Zr2SeTe3 [P-3m1, no. 164], P-3m1 site ordering, fraction of unlike pairs = 5% by PBE+D3(BJ) -> mass per unit volume 6.367 g/cm³, average nearest-neighbour interatomic distance 2.833 Å, cell length a 3.818 Å, c 26.62 Å
SbNbTe4 [P-6m2], at 1 GPa by PBE+D3(BJ) -> mean atomic volume 26.8 Å³ per atom
Ge2SbGaTe5 [P3m1, no. 156], +1.5% equibiaxial strain in (0001) by LDA (remark: doubtful) -> density of states within about 0.2 eV of the Fermi energy 0.248 states/eV per atom
19H-SiC by PBE -> mean atomic volume 10.5 Å³ per atom; vs experimental value: volume 10.34 Å³/atom (diffraction)